When a sheet of MgGeSi2O6 (R3) (2 layers) is calculated with LDA (remark: doubtful), the electron affinity (EA) is 1.10 eV.
When tungsten incorporated on the niobium sublattice (W(Nb)) (site 1 of 2) in magnesium niobate (MgNb2O6) (P-42_1m) (1 out of 8) is calculated with PBEsol, the calculated largest E_g near the Fermi energy is 2.301 eV and the calculated energy separation between the highest filled and lowest empty states is 0.000 eV. In the lab, undoped MgNb2O6 (Pbcn) shows an optical gap of 4.2 eV (single crystal, 15 K, optical absorption edge).
We ran PBE on silica (SiO2) (R32) and found that its a-axis length is 8.044 Å and its cell length c is 7.901 Å.
When the (1 0 1) surface of TiV4Si3 (I4/mcm) (8.5 Å slab) is calculated with r2SCAN, the density of states N(E) averaged over approximately E_F ± 0.2 eV is 0.723 states/eV per atom.
We ran PBEsol on the (10-10) surface of TiSi (P63/mmc) (5.9 Å film) and found that its E_vac − E_F is 4.46 eV.
We ran LDA on the (0 0 1) surface of anti-rutile dititanium nitride (6.0 Å slab) (remark: doubtful: it includes the strain energy of another functional's geometry) and found that its surface energy per unit area is 3.14 J/m².
When a neutral sulfur vacancy defect (v(S)) in MoSTe (P-3m1) (biaxially strained by +3% in the (0001) plane (ordered-cell indices), supercell of 24 atoms, chemical potentials of the pure elements) is calculated with AM05 (remark: doubtful: it includes the strain energy of another functional's geometry), the formation enthalpy is 3.47 eV.
We ran PBEsol0 on the (0 0 1) surface of CuZn2As2O8 (P-1) (6.3 Å slab) and found that its net magnetization is 0.08 μB per atom.
We ran PBEsol on a neutral silicon vacancy defect (v(Si)) in PtPdSi (I-4m2) (relative to the pure elements, supercell of 24 atoms) and found that its formation enthalpy is 2.32 eV.
When In2GaPSb2 (I-4m2) is calculated with PBE0, the calculated bandgap is 1.04 eV.
When the (11-20) surface of NbGaC2 (P-3m1) (8.8 Å film) is calculated with PBE, the density of states N(E) averaged over approximately E_F ± 0.2 eV is 0.180 states/eV per atom.
When a 2D sheet of ordered MgBr0.5Cl1.5 (C2/m) (layer count 1) is calculated with SevenNet-l3i5+D3(BJ) (machine-learned potential), the cleavage energy E_cl is 0.17 J/m².
When Li3Ag (Fm-3m) is calculated with PBE+D4, the density of states N(E) averaged over approximately E_F ± 0.2 eV is 0.375 states/eV per atom and the mean Fermi velocity ⟨v_F⟩ is 7.529 10⁵ m/s.
When lithium sodium carbonate (NaLiCO3) (C2/m) is calculated with PBE, the ΔE_f is -1.75 eV atom⁻¹.
We ran MACE-MPA-0 (machine-learned potential) on neutral hydrogen at an interstitial site (H(i)) in L12 Ni3Fe (32-site supercell, μ_Fe at the Fe-rich limit) and found that its formation enthalpy is -0.02 eV.
We ran PBE on InAlN2 (R-3m) and found that its G_H is 122.5 GPa, its Young's modulus E in the Hill approximation is 304.8 GPa, its single-crystal elastic constant C11 is 380.3 GPa, its single-crystal elastic constant C12 is 127.8 GPa, its single-crystal elastic constant C13 is 81.17 GPa and its single-crystal elastic constant C33 is 443.8 GPa.